PBE0@PBE predicts that rhombohedral octalithium stannate [R-3, rhombohedral] has a calculated bandgap energy of 6.55 eV.

HSE06@PBE predicts that a 2D slab of In2ClBr (both in-plane lattice constants changed by +1%) has a calculated bandgap energy of 3.10 eV.

HSE gives a 2D slab of WMoS4 (uniaxially strained in-plane by +3%, normal to a shortest lattice vector, remaining dimensions unchanged) a calculated bandgap energy of 2.13 eV.

GW (G0W0@PBEsol) gives Na2ClI [Amm2] a calculated bandgap energy of 5.28 eV.

HSE06@PBE predicts that monoclinic YInGa4N6 [Cm, monoclinic] ((010) in-plane biaxial strain of +1.2%) (remark: doubtful: the step to a band edge, which was taken from another method's bands, may not hold here) has a calculated bandgap energy of 2.40 eV.

PBE0@PBE gives tetragonal Ba2ZrPbO6 [P4/mmm, tetragonal] (+3% uniaxial strain parallel to [001]) a calculated bandgap energy of 2.19 eV.

PBE0@PBE gives trigonal YLuO3 [P3m1, trigonal] ((0001) in-plane biaxial strain of -2%) a calculated bandgap energy of 6.72 eV.

r²SCAN gives Sc2TaNbSe6 [R3] (at 2 GPa) a calculated bandgap energy of 0.00 eV.

HSE06@PBE predicts that tetragonal YBi2O4Cl [P4/mmm, tetragonal] has a calculated bandgap energy of 2.41 eV. Experimentally, it has an optical gap of 2.5 eV (from a Tauc plot that assumes an indirect gap, at an unstated temperature, by diffuse reflectance, on a powder).

HSE predicts that rhombohedral Li2TaVO6 [R3, rhombohedral] has a calculated bandgap energy of 3.74 eV.

GGA-PBE predicts that GaAlN2 [Pmc21] (-3% uniaxial strain along [010]) has a calculated bandgap energy of 2.84 eV.

HSEsol gives tetragonal BiNiO2S [P4mm, tetragonal] a calculated bandgap energy of 0.00 eV.

GW (G0W0@PBEsol) predicts that trigonal TiAsCl [P3m1, trigonal] ((0001) in-plane biaxial strain of +1%) has a calculated bandgap energy of 0.88 eV.

HSEsol predicts that ScPb2NbO6 [Amm2] (-1% biaxial strain in the (100) plane) has a calculated bandgap energy of 3.82 eV. In experiments on unstrained ScPb2NbO6 (alloy, Pm-3m), the band gap is 3.2 eV (optical absorption edge).

AM05 gives In3Ga2AlN6 [Cm] (+1.2% shear strain between [001] and [010]) a calculated bandgap energy of 0.60 eV.

PW91 gives LaFe4Sb12 [Im-3] (+2.25% biaxial strain in the (111) plane) a calculated bandgap energy of 0.00 eV. Measurements on unstrained LaFe4Sb12 (Im-3) find a band gap of 0 eV (a metal, no gap).